First-principles data

- Pd5Bi2 [P-1]: r2SCAN unit cell dimension a 5.855 Å, unit cell dimension b 6.809 Å, unit-cell parameter c 7.715 Å
- orthorhombic lithium metasilicate (Li2SiO3) [Cmc2_1]: r2SCAN unit cell dimension a 9.348 Å, unit cell dimension b 5.358 Å, unit-cell parameter c 4.657 Å [measured: a = 9.394, b = 5.404, c = 4.649 Å (298 K, diffraction, on the paper's own axes)]